Simulation summary

1. monoclinic Bi2AuAgK4 in C2/m, biaxial ε∥ = -0.5%, (100) plane: PBEsol computed Eg (direct) 1.141 eV
2. SnHfSe2Te2, 2D slab: PBE (remark: doubtful) WF 5.1 eV
3. monoclinic ordered Si0.5Ge0.375Sn0.125 in Cm, uniaxial strain ε = +2.4% along [010]: PET-MAD-S 1.6 (machine-learned potential) strain energy 4.459 meV per atom, uniaxial stress σ (positive in tension) 2.590 GPa
4. CoRuAl2 in P4/mmm, +3% uniaxial strain along [001], other dimensions held: MACE-MPA-0 (machine-learned potential) strain energy 10.75 meV per atom, uniaxial stress σ (positive in tension) 8.596 GPa
5. tetragonal ordered Mg0.5Cd0.5Te in P4/mmm, uniaxial [001] strain of -1.5%, laterally clamped: PET-OMAD-S (machine-learned potential) (remark: without LO-TO splitting) highest phonon wavenumber at q = 0 (without LO–TO splitting) 187 1/cm
6. cubic perovskite lead metastannate: r2SCAN (remark: doubtful) hole effective mass mh* harmonically averaged over directions 1.432 m_0
7. rhombohedral NiCo3Si8 in R-3m, P = 20 GPa: PET-OMAD-S (machine-learned potential) mean atomic volume 11 Å³/atom
8. tetragonal zirconium(IV) oxide, uniaxial strain ε = +1% along [110]: PBE0@PBE computed Eg (direct) 6.804 eV; vs observed: ZrO2 (tetragonal, P42/nmc): smallest direct gap 5.87 eV (film, nanostructure, 5 nm layers in Al2O3 nanolaminate, Al2O3 absorption subtracted, optical transmission and reflection)
9. MoMnB4 in Pmmm: PET-OMat-S (machine-learned potential) modulus of rigidity (Hill average) 133.1 GPa, modulus of elasticity (Hill average) 339.3 GPa, max. Γ phonon freq. (computed cell) 903.4 1/cm
10. ZrTaGe2 in Immm: PBE average DOS within approximately ±0.2 eV of the Fermi level 0.457 states/eV per atom, average band velocity magnitude at EF 5.923 10⁵ m/s
11. HfAl in P-6m2, -1% uniaxial strain along [1-100]: PBE mean atomic volume 20 Å³/atom
12. alpha-quartz silicon(IV) oxide in P3_221, uniaxial strain ε = -1% along [0001]: HSE06@PBE computed Eg (direct) 7.992 eV; vs observed: unstrained SiO2 (P42/mnm): optical gap 8.75 eV (single crystal, 290 K, optical absorption threshold)
13. hexagonal LaYCl6 in P-6, biaxial ε∥ = +3%, (0001) plane: PBEsol mean atomic volume 25 Å³/atom
14. monoclinic ordered Mg0.25Cd0.5Zn0.25O in Pm, biaxial ε∥ = +0.8%, (100) plane: PBE+D4 conduction-band effective mass 0.14 m_0
15. InP (indium monophosphide), uniaxial strain ε = -2% along [110]: Vashishta (force field) mean atomic volume 25 Å³/atom; vs observed: unstrained InP (F-43m): volume 25.27 Å³/atom (diffraction)
16. SbO2 in P42/mnm: LAK average DOS within approximately ±0.2 eV of the Fermi level 0.301 states/eV per atom, energy relative to the C2/c phase 321.0 meV per atom
17. fergusonite yttrium orthoniobate in C2/c, uniaxial strain ε = -2.4% along [100]: PBEsol a-axis lattice constant 6.828 Å, lattice constant b 10.96 Å, lattice parameter c 5.026 Å, density ρ 5.676 g cm⁻³, avg. NN distance rNN 1.951 Å, minimum distance from O to its nearest neighbors 1.852 Å; vs observed: YNbO4 (C2/c): a = 7.645, b = 10.999, c = 5.317 Å (structure refinement by Weitzel & Schröcke, on the paper's own axes); unstrained YNbO4 (C2/c): density 5.52 g/cm³
18. LiIrGa2 in Fm-3m, +3% biaxial strain in the (001) plane: SevenNet-0 (machine-learned potential) mean atomic volume 14 Å³/atom; vs observed: unstrained LiIrGa2 (Fm-3m): volume 13.53 Å³/atom (diffraction)
19. MoPt2-type Ni2V: r2SCAN mean atomic volume 11 Å³/atom; vs observed: volume 11.57 Å³/atom (diffraction)
20. monoclinic Co5Pd3Si8 in Cm, uniaxial [100] strain of +3%, laterally clamped: PBE average DOS within approximately ±0.4 eV of the Fermi level 0.345 states/eV per atom, strain energy 9.441 meV per atom, uniaxial stress σ (positive in tension) 7.619 GPa
21. Zr2SnTeS2Se3, 2D slab: PBE average DOS within approximately ±0.2 eV of the Fermi level 0.212 states/eV per atom
22. orthorhombic CaF2 (calcium difluoride) in Pnnm: PBEsol0 computed band gap Eg 9.7 eV; vs observed: CaF2 (Fm-3m): optical gap 11.2 eV (VUV reflectance)
23. Pd4SiGe in P-6m2, at 3 GPa: PBEsol volumetric change -1.552 %
24. h-boron nitride: LDA modulus of rigidity (Hill average) 101.9 GPa, modulus of elasticity (Hill average) 251.4 GPa, elastic stiffness constant C11 944.1 GPa, elastic stiffness constant C12 230.5 GPa, elastic stiffness constant C13 -2.09 GPa; vs observed: Young's modulus 84 GPa (h-BN, ceramic, 298 K), C11 788 GPa (hexagonal layered, Brillouin scattering), C12 130 GPa (hexagonal, highly oriented pyrolytic); BN (cubic, F-43m): shear modulus 405 GPa (polycrystal, 298 K, binderless sintered, grain size 2-12 um)